First-principles data

2H-ZnSe was studied in GW (G0W0 from PBE), where its computed band gap equals 2.4 eV. Experimentally, it has a band gap of 2.8 eV (wurtzite).

Within PBE+U, K8VO6 in Cmc2_1, No. 36 is found to have a formation energy of -1.7 eV per atom.

SrAu2S4 in I41/a was studied in LDA, where its computed band gap equals 0.8 eV.

Ga2TeSe in P-6m2, No. 187 (P-6m2 site ordering, fraction of unlike pairs = 35%) was studied in PBE+D4 (remark: doubtful: the gap is so narrow that the bands may be crossed or inverted), where its computed band gap equals 0.1 eV. As measured, GaTe0.5Se0.5 (alloy, monoclinic, C2/m) has a band gap of 1.8 eV (nanostructure, photoluminescence).

Within GFN1-xTB (tight binding), Al4As3Sb in R3m, No. 160 ((0001) in-plane biaxial strain of -2%) is found to have a lowest optical phonon at the zone centre (negative if imaginary) of -32.48 cm⁻¹.

Within PET-MAD-S 1.6 (machine-learned potential), TaNbN in P4/nmm, No. 129 (remark: without LO-TO splitting) is found to have a highest zone-center phonon frequency of 609 cm⁻¹.

Na2ZnBr4 in Pnma was studied in PET-OMat-S (machine-learned potential), where its volume equals 31 Å³ per atom. As measured, it has a volume of 29.81 Å³/atom (diffraction).

In2SeS in P2_1/m, No. 11 was studied in PBE+D3(BJ), where its bulk modulus equals 33 GPa.

Within PET-OMat-S (machine-learned potential), RuNiAl3 in I4mm is found to have a shear modulus (Hill average) of 89.82 GPa, a Young's modulus (Hill average) of 226.5 GPa, an elastic constant C11 of 249.6 GPa, an elastic constant C12 of 127.1 GPa, an elastic constant C13 of 102.4 GPa and an elastic constant C33 of 257.8 GPa.

Within PBE, LaLuAl2O6 in Pmma, No. 51 ((010) in-plane biaxial strain of -2.4%) is found to have an energy relative to the unstrained cell of 17.49 meV/atom and a mean in-plane stress, positive in tension of -11.08 GPa.

In2GaAlSbAs3 in Pmm2, No. 25 (-2% [010] uniaxial strain) was studied in PBEsol, where its longest distance from Sb to its first shell of neighbours equals 2.753 Å and its mean transverse strain equals 0.534 %.

Within r2SCAN, orthorhombic InS in Pnnm (started as Pnnm) (remark: doubtful: it relaxed to a cell whose proportions differ from the given one's by over 8%) is found to have an elastic Debye temperature of 225.1 K.

Zr3CoNi4Si4 in Pm, No. 6 was studied in PET-OMat-S (machine-learned potential), where its shear modulus (Hill average) equals 67.84 GPa, its Young's modulus (Hill average) equals 178.4 GPa, its Poisson's ratio (Hill average) equals 0.315, its longitudinal speed of sound in a polycrystal equals 6.136 km/s, its transverse speed of sound in a polycrystal equals 3.187 km/s and its elastic Debye temperature equals 439.8 K.

Within PBEsol, GaAlSe3 in Pmn2_1, No. 31 is found to have a hole mass (harmonic mean over directions) of 0.893 m_e.

Within MACE-MPA-0 (machine-learned potential), GeSi6C in Pm, No. 6 (+0.8% [010] uniaxial strain) is found to have an energy relative to the unstrained cell of 0.289 meV/atom and a uniaxial stress, positive in tension of 0.673 GPa.

SrCaSnZrO6 in F-43m, No. 216 was studied in PBEsol, where its volume equals 14 Å³ per atom.

Ge5SiN8 in Pm (-3.6% biaxial strain in the (001) plane) was studied in HSE06, where its computed band gap equals 4.2 eV.

BaSrHf2O6 in P4/mmm, No. 123 ((001) in-plane biaxial strain of +3%) was studied in PBEsol, where its lattice constant a equals 4.249 Å, its lattice constant c equals 8.148 Å, its density equals 7.653 g/cm³, its mean distance to the nearest neighbour equals 2.249 Å, its shortest distance from O to its first shell of neighbours equals 2.014 Å and its longest distance from O to its first shell of neighbours equals 2.125 Å.

Within PBE, TiN (remark: without LO-TO splitting) is found to have a highest zone-center phonon frequency of 505 cm⁻¹.

A 2D sheet of HfSTe (strained +1% along both in-plane axes) was studied in PBE, where its mean distance to the nearest neighbour equals 2.673 Å, its height between the outermost atoms equals 3.157 Å, its shortest distance from Te to its first shell of neighbours equals 2.911 Å and its longest distance from Te to its first shell of neighbours equals 2.911 Å.

Within PBE, W2S3Se in Cm (-1.5% uniaxial strain along [010]) is found to have a computed smallest direct gap of 1.450 eV.

Si2CO6 in C2, No. 5 was studied in LDA, where its hole mass (harmonic mean over directions) equals 2.829 m_e.

Within PBEsol, Mg7S5Se2 in I-4m2, No. 119 is found to have a mean electron effective mass of 0.24 electron masses.

R8 Si was studied in SCAN (remark: doubtful: so small a gap may close between the k-points), where its computed band gap equals 0.0 eV. Experimentally, Si (phase not stated) has a band gap of 1.12 eV (near room temperature).

Pb3F5I in Cmc2_1, No. 36 was studied in HSE06@PBE, where its computed band gap equals 3.9 eV.

Within PBE, Be15Zr6Co8 in Fm-3m, No. 225 is found to have a formation energy of -0.3 eV per atom.

WMoSe4 in P21/m was studied in PBE+D3(BJ), where its lattice constant a equals 5.909 Å, its lattice constant b equals 3.280 Å, its lattice constant c equals 12.62 Å, its density equals 8.116 g/cm³, its mean distance to the nearest neighbour equals 2.543 Å and its β of the conventional cell equals 94.70 °.

anhydrite (CaSO4) in Cmcm, No. 63 ((010) in-plane biaxial strain of -3%) was studied in PBEsol, where its volume equals 12 Å³ per atom. In the lab, unstrained CaSO4 (Cmcm) shows a volume of 12.72 Å³/atom (diffraction).

Within r2SCAN, YSc2In2N5 in Cmmm, No. 65 is found to have a formation energy of -1.2 eV per atom.

Within LDA, a sheet of FeGaO2Cl2 is found to have a net magnetic moment of 0.0 μB per atom.

wurtzite SiC (-1.5% strain along the [0001] axis, no transverse cell relaxation) was studied in WC, where its computed smallest direct gap equals 3.777 eV. Experiment gives unstrained SiC (3C, F-43m) a smallest direct gap of 6.0 eV (298 K).

BaPbTi2O6 in P4mm, No. 99 was studied in PBEsol+U (remark: doubtful), where its hole mass (harmonic mean over directions) equals 1.570 m_e.